{"formula": "rhombohedral AlN₂Y", "sg": "R3̄m", "xc": "SCAN", "volume per atom [Å^3/atom]": 11}
{"formula": "Ge2SSe3", "sg": "C2", "case": "-1.6% uniaxial strain along [001]", "xc": "DFT (PBE)", "total (electronic + ionic) dielectric constant": 10}
{"formula": "monoclinic ordered Hf₀.₅Ti₀.₅O₂", "sg": "Pc", "xc": "WC", "remark": "doubtful: it includes the strain energy of another functional's geometry", "formation energy from the elements [eV per atom]": -3.4, "observed": "HfTiO4 (orthorhombic alpha-PbO2 type, disordered, Pbcn): formation enthalpy -2034 kJ/mol, or -3.513 eV/atom (powder, 298 K, oxide-melt solution calorimetry with tabulated oxide enthalpies)"}
{"formula": "rhombohedral ordered Mg₀.₅Zn₀.₅O", "sg": "R3̄m", "case": "+1% equibiaxial strain in (0001)", "xc": "revPBE+D3(BJ)", "ΔE vs. the undeformed cell [meV per atom]": 1.768, "average in-plane normal stress (+ tensile, − compressive) [GPa]": 3.401}
{"formula": "rhombohedral AuCuF₂", "sg": "R3m", "case": "at p = 1.5 GPa", "xc": "PET-OMat-S (machine-learned potential)", "volume per atom [Å^3/atom]": 14}
{"formula": "monoclinic ordered Sn₀.₅Ge₀.₅S₂", "sg": "P2/m", "case": "strained +2.25% in shear between [010] and [001]", "xc": "HSE06@PBE", "calculated Eg [eV]": 1.5}
{"formula": "clinopyroxene MgGeO3", "sg": "C2/c", "case": "+4.5% uniaxial strain along [001]", "xc": "SevenNet-l3i5+D3(BJ) (machine-learned potential)", "ΔE vs. the undeformed cell [meV per atom]": 13.36, "uniaxial normal stress (compression negative) [GPa]": 8.709}
{"formula": "rhombohedral ordered Cs₀.₅Rb₀.₅F", "sg": "R3̄m", "xc": "PET-MAD-S 1.6 (machine-learned potential)", "volume per atom [Å^3/atom]": 25}
{"formula": "tetragonal AsCoO₂Sr", "sg": "P4/mmm", "xc": "DFT (PBEsol)", "remark": "doubtful", "a-axis length [Å]": 4.048, "c [Å]": 4.445, "average distance from the As site to its 2 nearest neighbors [Å]": 2.222}
{"formula": "tetragonal NiSi₆Ti₂", "sg": "I4/mmm", "xc": "PET-OMat-S (machine-learned potential)", "formation energy from the elements [eV per atom]": -0.3}
{"formula": "L12 Pd3Sn", "sg": "Pm-3m", "xc": "PET-OMat-S (machine-learned potential)", "incompressibility [GPa]": 146}
{"formula": "fcc Au", "xc": "r2SCAN meta-GGA", "elastic stiffness coefficient c44 [GPa]": 26.22, "νH": 0.443, "speed of sound (longitudinal, polycrystalline) [km/s]": 3.115, "S-wave velocity of the polycrystalline material [km/s]": 0.996, "θD from elastic constants [K]": 129.9, "observed": "C44 42.4 GPa (single crystal, 300 K), Poisson's ratio 0.42 (fcc, as drawn), longitudinal speed of sound 3240 m/s (293 K, hard drawn), transverse speed of sound 1200 m/s (293 K, hard drawn), Debye temperature 165 K (low-temperature value)"}
{"formula": "trigonal ReS₂Se₂Ta", "sg": "P3m1", "xc": "PBE+D3(BJ)", "density [g/cm3]": 8.543, "average nearest-neighbour interatomic distance [Å]": 2.467, "a-axis length [Å]": 3.324, "c [Å]": 11.97, "average distance from the Ta site to its 6 nearest neighbors [Å]": 2.520}
{"formula": "trigonal Ag₂CuSn", "sg": "P3m1", "xc": "DFT (PBEsol)", "volume per atom [Å^3/atom]": 17}
{"formula": "FeMnSSe", "case": "nanosheet, -1.2% in-plane uniaxial strain perpendicular to the shortest lattice vector", "xc": "DFT (PBEsol)", "remark": "doubtful", "magnetic moment [μ_B/atom]": 0.3}
{"formula": "A-type La₂O₃", "xc": "HSE06@PBE", "calculated Eg [eV]": 5.7, "observed": "band gap 5.5 eV (optical edge)"}
{"formula": "orthorhombic ordered W₀.₅Mo₀.₅O₃", "sg": "Amm2", "case": "at p = 4.5 GPa", "xc": "DFT (PBEsol)", "remark": "doubtful", "me* [mₑ]": 0.42}
{"formula": "orthorhombic BiO₆Pb₂Sc", "sg": "Amm2", "case": "cell parameters taken from ScPb₂NbO₆", "xc": "DFT (PBE)", "average nearest-neighbour interatomic distance [Å]": 2.125, "average distance from the Bi site to its 4 nearest neighbors [Å]": 2.054}
{"formula": "Co9Ag", "sg": "Amm2", "xc": "PET-OMat-S (machine-learned potential)", "incompressibility [GPa]": 162}
{"formula": "tetragonal Be", "sg": "P4₂/mnm", "xc": "r2SCAN meta-GGA", "electronic density of states near the Fermi level (within about 0.2 eV) [states/eV per atom]": 0.085, "ΔE vs. BCC [meV per atom]": -46.74}
{"formula": "trigonal AgCo", "sg": "P3m1", "case": "alternating spin-up and spin-down (112̄0) planes", "xc": "DFT (PBEsol)", "density [g/cm3]": 10.16, "average nearest-neighbour interatomic distance [Å]": 2.436}
{"formula": "WC-type MoP", "case": "-1.5% equibiaxial strain in (0001)", "xc": "DFT (PBE)", "electronic density of states near the Fermi level (within about 0.2 eV) [states/eV per atom]": 0.370, "average band velocity magnitude at EF [10⁵ m/s]": 6.485, "ΔE vs. the undeformed cell [meV per atom]": 7.893, "average in-plane normal stress (+ tensile, − compressive) [GPa]": -5.874}
{"formula": "SnGeSe4", "case": "sheet", "xc": "HSE06+D3(BJ)", "calculated smallest direct gap [eV]": 0.994}
{"formula": "cubic PbHfO3", "sg": "Pm-3m", "xc": "DFT (PBE)", "density [g/cm3]": 10.06, "a-axis length [Å]": 4.153}